## strontium zirconium oxide (Sr$_2$ZrO$_4$) (#64)
r²SCAN+rVV10 results
computed bandgap: 4.0 eV

## Ba$_3$GeO$_5$ (#130), start: r²SCAN
GW (G0W0 from r²SCAN) results
computed bandgap: 5.3 eV

## CaYPtGe (Amm2)
DFT-r2SCAN results
computed bandgap: 0.0 eV

## cesium potassium rhodium fluoride (Cs$_2$KRhF$_6$) (#225)
r²SCAN+rVV10 results
computed bandgap: 2.8 eV

## Sr$_2$Pt$_2$Al intermetallic (#71)
DFT-PBE results
computed bandgap: 0.0 eV

## magnesium iodate (Mg(IO$_3$)$_2$) (#4)
DFT-r2SCAN results
computed bandgap: 4.0 eV

## KGaI2 (Cmcm)
DFT-HSE06 results
computed bandgap: 2.6 eV

## strontium bromide iodide (SrIBr) (#62)
DFT-HSE06 results
computed bandgap: 4.5 eV
observed: optical gap = 5.7 eV (78 K)